Simulation summary

Ga4Se4TeS (space group Imm2), 1 + 1 superlattice; r2SCAN+rVV10; onset energy of strong light absorption (abs. coeff. 10/μm): 3.005 eV; reflectance at 589 nm: 22.15 %; RI at 589 nm: 2.778; absorption index k at 589 nm: 0.005; RI at 193 nm: 1.960; absorption index k at 193 nm: 1.938
WS₂ (space group R3̄m); rev-vdW-DF2; volume per atom: 17.7 Å³/atom; vs experiment: WS2 (R3m): volume = 17.74 Å³/atom (diffraction)
BeCu₂SiSe₂S₂ (space group Amm2), 1 + 1 superlattice; PBEsol; enthalpy of formation: -0.46 eV per atom
Cd4MgHgSe4Te2 (space group Pmm2), 1 + 1 superlattice; PBEsol+D3; enthalpy of formation: -0.45 eV per atom
rocksalt InAs; vdW-DF-cx; DOS near E_F (about ±0.4 eV): 0.541 states/eV per atom; isotropic shear modulus μ (Hill approximation): 27.87 GPa; VRH Young's modulus: 73.52 GPa; stiffness matrix element C11: 148.4 GPa; stiffness matrix element C12: 27.19 GPa; stiffness matrix element C44: 15.58 GPa; vs experiment: InAs (F-43m): shear modulus = 28 GPa, Young's modulus = 76 GPa (polycrystal)
AgRuRh₂Co₂ (space group Pm), 2 + 2 superlattice; PBEsol; calculated bandgap: 0.00 eV
Zr₂WGe₂ (space group P4/mbm); r²SCAN; volume per atom: 17.8 Å³/atom
Ti₃Nb (space group Pmmn); PBEsol; enthalpy of formation: 0.06 eV per atom